Computed values

Boltzmann equation in PBEsol gives Al2MgGeN4 (space group Pmn2_1, No. 31) (temperature: 300) a mean κ_L at 300 K (BTE, PBEsol) of 78.91 W/mK, a PBEsol Boltzmann-transport lattice thermal conductivity κ_l along the lowest-κ direction at 300 K of 74.39 W/mK, a ratio of κ_ph in the most conductive direction to that in the least conductive (300 K, Boltzmann equation, PBEsol) of 1.09, a phonon ⟨Γ/ω⟩ at 300 K (PBEsol, BTE) of 0.32 % and an interband tunnelling share of κ_lat at 300 K (Boltzmann equation, PBEsol functional) of 0.23 %.

DD-r2SCANH with spin-orbit coupling gives Ga2Li2GeS6 (space group Fdd2, No. 43) a bandgap difference (lowest direct − fundamental, DD-r2SCANH) of 0.15 eV.

r2SCAN+rVV10 gives a (110)-oriented surface of PtOsSc2 (space group Fm-3m, No. 225) a γ_surf of 2.3 J/m^2.

DFT-r2SCAN predicts that CdCuAgSiTe4 (space group I-4, No. 82) has a volume of 30 Å³/atom.

r2SCAN+U predicts that grattarolaite (Fe3O7P) has a largest local moment of 3.85 μ_B, a spontaneous magnetization of 0.00 T and an energy of the lowest non-ferromagnetic order relative to the ferromagnetic state of -171 meV per magnetic atom. When Fe3O7P (R3m) is measured, the ordered moment is 4.3 μB (rhombohedral, non-centrosymmetric, powder, for Fe).

DFT-r2SCAN gives InScO3 (space group P6_3cm, No. 185) an aa component of the lattice thermal conductivity tensor at 300 K (BTE with r2SCAN force constants) of 2.25 W/mK, a component of the lattice thermal conductivity tensor along b at 300 K (DFT-r2SCAN, BTE) of 2.25 W/mK, a κ_L,c(300 K) from DFT (r2SCAN) + phonon BTE of 3.65 W/mK, a phonon MFP at 50% of cumulative κ_L at 300 K from the Boltzmann transport equation with r2SCAN of 21.5 nm, a Tr(κ_L)/3 of the isotopically pure material at 300 K (BTE, r2SCAN functional) of 2.73 W/mK and a proportion of heat-carrying phonon scattering due to four-phonon interactions in an r2SCAN BTE calculation at 300 K of 9.7 %.

r2SCAN+rVV10 gives ZrCa2O4 (space group Pbam, No. 55) a bulk modulus B of 137 GPa.

Boltzmann equation in r2SCAN+rVV10 predicts that Zn2Cd3TeSe4 (space group Imm2, No. 44) has a fractional contribution of intermode tunnelling to κ_ph at T = 300 K from the phonon Boltzmann equation in r2SCAN of 4.61 %, a r2SCAN Boltzmann-transport lattice thermal conductivity anisotropy (highest/lowest direction) at 300 K of 1.35, a lowest directional κ_L at 300 K (r2SCAN, phonon BTE) of 2.60 W/mK, an average phonon linewidth-to-frequency ratio at 300 K from the Boltzmann transport equation with r2SCAN of 2.32 % and an average lattice thermal conductivity at 300 K from the Boltzmann transport equation with r2SCAN of 2.97 W/mK.